Calculated properties

tetragonal Sr$_2$HfSnO$_6$ in P4/m | GGA-PBEsol | elastic Debye temperature: 514.8 K
tetragonal Na$_4$ReN$_2$S in P4/mmm | r²SCAN | density of states within about 0.2 eV of the Fermi level: 0.175 states/eV per atom
delafossite CuRhO2 in R-3m, +2.25% shear strain between [0001] and [1-100] | GGA-PBEsol (remark: doubtful) | hole mass (harmonic mean over directions): 1.959 m_e
cubic CsTlCl$_3$ in Fm-3m | GGA-PBEsol | volume: 33.6 Å³ per atom
rhombohedral NiBr$_2$ in R-3m, (0001) in-plane biaxial strain of +0.8% | GGA-PBE | calculated band gap: 0.66 eV [experiment: unstrained NiBr2 (R-3m): band gap = 3.5 eV (single crystal, 100 K, photoconductivity)]
V9Zr in P-6m2 | PW91 (remark: doubtful: it includes the strain energy of another functional's geometry) | formation energy: 0.34 eV per atom
hexagonal Al$_3$P$_3$As$_8$ in P-6 | PET-OMat-S (machine-learned potential) | elastic constant C11: 18.02 GPa | elastic constant C12: 31.78 GPa | elastic constant C13: 21.50 GPa | elastic constant C33: 54.79 GPa | elastic constant C44: -9.79 GPa
trigonal In$_3$BN$_4$ in P3m1 | GFN1-xTB (tight binding) (remark: without LO-TO splitting) | highest zone-center phonon frequency: 1009 cm⁻¹